First-principles data

* PtSe2, sheet, parallel bilayer, Se-on-Se stacking: PBE+D3(BJ) E_vac − E_VBM 5.3 eV
* MnCrNi2As2 (Pmm2), (1,1) superlattice: PET-OMat-S (machine-learned potential) G_VRH 26.10 GPa, isotropic Young's modulus in the Voigt–Reuss–Hill (VRH) scheme 72.54 GPa, max. Γ phonon freq. (computed cell) 295.9 cm-1
* CsCuS2 (Cmcm): r2SCAN CBM effective mass 0.92 m_0
* SnBiSbS4, sheet: r2SCAN calculated minimum direct band gap 1.023 eV
* InGaAlAs3 (Pm), (1,1) superlattice: PBEsol CBM effective mass 0.03 m_0
* NaAgCl2 (P4/mmm), (1,1) superlattice: BLYP calculated bandgap 1.4 eV
* WSeTe, sheet, bilayer, parallel stacking, Te above a hollow site: PBE+D3(BJ) lattice parameter a 3.395 Å, mean nearest-neighbour distance 2.606 Å, distance between the outermost atomic planes 10.14 Å, distance between the centres of the two layers 6.627 Å
* HfGeO4 (Cmmm): SevenNet-l3i5 (machine-learned potential) average volume per atom 11 Å^3/atom; vs experiment: HfGeO4 (I41/a): volume 10.34 Å³/atom (diffraction)
* TaWSe2S2 (P3m1), (4,4) superlattice: PBE+D3(BJ) formation energy from the elements -0.9 eV/atom
* KLaTi2O6 (Pmm2): PBEsol (remark: doubtful) CBM effective mass 0.60 m_0
* PtPdTe2S2 (Pm): LDA near-Fermi-level density of states (DOS, window half-width ≈ 0.4 eV) 0.353 states/eV per atom
* SiSSe, sheet, bilayer, one layer rotated by 180°, Se directly above Se: HSE06@PBE (remark: doubtful) E_vac − E_VBM 6.4 eV